Calculated properties

fcc copper, +3% uniaxial deformation along [111] by LDA (VWN) -> electronic density of states near the Fermi level (within about 0.2 eV) 0.296 states/eV per atom, average Fermi velocity 10.96 10⁵ m/s, unscreened plasma energy averaged over polarisation directions 9.058 eV, in-plane Drude plasma frequency 9.075 eV, free-carrier plasma energy in the c direction 9.024 eV, orientation-averaged ρλ product 6.603 10⁻¹⁶ Ω m²; vs measured: unstrained Cu (Fm-3m): plasma energy 8.88 eV (Drude fit to measured dielectric function), plasma energy 9.3 eV (optical constants), plasma energy 8.8 eV (Drude fit to optical data)
alpha-calcium, under an applied pressure of 3 GPa by WC -> average Fermi velocity 3.012 10⁵ m/s
NaNCO [R3m, No. 160] by WC -> mean atomic volume 14.4 Å³/atom; vs measured: volume 13.93 Å³/atom (diffraction)
ordered Mg0.5Zn0.5O [P3m1, No. 156], biaxial ε∥ = +1.5%, (0001) plane by rigid-ion Morse (force field) -> ΔE vs. the undeformed cell 2.187 meV atom⁻¹, avg. in-plane stress (+ = tension) 1.813 GPa
maldonite (Au2Bi), under an applied pressure of 4 GPa by DFT (PBEsol) -> mean atomic volume 20.3 Å³/atom; vs measured: Au2Bi (Fd-3m) at ambient pressure: volume 20.87 Å³/atom (diffraction)
ordered Sc0.5In0.5N [R-3m, No. 166] by MACE-MPA-0 (machine-learned potential) (remark: without LO-TO splitting) -> top zone-centre optical mode 495 cm-1
cuprous oxide [Pn-3m, No. 224], biaxial ε∥ = +1%, (001) plane by rigid-ion Morse (force field) -> ΔE vs. the undeformed cell -0.211 meV atom⁻¹, avg. in-plane stress (+ = tension) -0.266 GPa
BaHgO2 [R-3m], -1.5% biaxial strain in the (0001) plane by DFT (LDA) -> ΔE vs. the undeformed cell 2.197 meV atom⁻¹, avg. in-plane stress (+ = tension) -1.087 GPa
sodium oxide [Fm-3m, No. 225] by DFT (PBE) -> Hill shear modulus 30.44 GPa, Young's modulus E in the Hill approximation 74.61 GPa, elastic stiffness c11 102.8 GPa, elastic stiffness c12 16.57 GPa, elastic stiffness c44 24.03 GPa
alpha-copper gallium oxide, +3.6% uniaxial deformation along [0001] by DFT (PBEsol) -> mean atomic volume 11.1 Å³/atom; vs measured: unstrained CuGaO2 (R-3m): volume 11.32 Å³/atom (diffraction)
ordered In0.5Ga0.5N [P-4m2, No. 115] by DFT (LDA) -> mean atomic volume 12.9 Å³/atom
rock-salt HfN [Fm-3m], +2% uniaxial strain along [001] by DFT (r2SCAN) -> lowest zone-centre optic mode frequency (negative when imaginary) 436.6 cm-1
Mo2CSi [P-6m2, No. 187] by DFT (r2SCAN) -> enthalpy of formation -0.10 eV per atom
B2 ScAg [Pm-3m] by DFT (PBEsol) -> bulk resistivity at room temperature 22.1 μΩ cm
zinc-blende ZnS, biaxial ε∥ = +1.2%, (001) plane by Stillinger-Weber (force field) (remark: without LO-TO splitting) -> top zone-centre optical mode 471 cm-1; vs measured: unstrained ZnS (F-43m): highest zone-centre phonon 278 cm⁻¹ (at 16 K, by Raman scattering)
defect chalcopyrite cadmium indium selenide by DFT (PBEsol) -> mean atomic volume 28.2 Å³/atom
B2 CuPd by DFT (PBEsol) -> density ρ 10.87 g/cm^3, average nearest-neighbor distance 2.565 angstrom, a 2.962 angstrom, ⟨dNN⟩ (Cu site, 8-fold coordination) 2.565 angstrom; vs measured: a = 2.995 Å (CsCl type (B2))
molybdenum [Im-3m, No. 229], under biaxial strain of +1.6% in the (001) plane, other dimensions fixed by PW91 -> electronic density of states near the Fermi level (within about 0.2 eV) 0.660 states/eV per atom, average Fermi velocity 7.475 10⁵ m/s, unscreened plasma energy averaged over polarisation directions 8.252 eV, in-plane Drude plasma frequency 8.234 eV, free-carrier plasma energy in the c direction 8.289 eV, orientation-averaged ρλ product 6.294 10⁻¹⁶ Ω m²; vs measured: Mo (Im-3m): product of resistivity and mean free path 6.2 10⁻¹⁶ Ω m² (film, 295 K, by Fuchs' model, Fuchs-Sondheimer fit of resistivity against thickness); unstrained Mo (Im-3m): plasma energy 5.78 eV (from infrared Drude fit, optical), plasma energy 7.5 eV, plasma energy 7.46 eV (by Drude fit to optical constants)
zinc germanium nitride [R-3m, No. 166] by PET-OMat-S (machine-learned potential) -> lowest zone-centre optic mode frequency (negative when imaginary) 87.17 cm-1
ordered Sn0.5Ge0.25Si0.25 [P-4m2, No. 115], +3% uniaxial deformation along [001] by DFT (LDA) -> mean atomic volume 26.9 Å³/atom
cristobalite-type boron arsenate, under biaxial strain of +1.5% in the (001) plane, other dimensions fixed by GW (G₀W₀@PBEsol) -> calculated bandgap 7.66 eV
CaC2-I [I4/mmm], +3% uniaxial strain along [110], other dimensions held by PBEsol+D3 -> ΔE vs. the undeformed cell 4.386 meV atom⁻¹, σ_uniaxial (tensile > 0) 2.881 GPa
ScGaN2 [R-3m], at 8 GPa by TASK -> calculated minimum direct energy gap 3.846 eV
VNbC [P3m1], on the lattice of TaNbC by DFT (r2SCAN) -> polycrystalline longitudinal sound velocity 6.126 km/s, polycrystalline shear wave velocity 3.550 km/s, θD from the mean sound velocity 487.1 K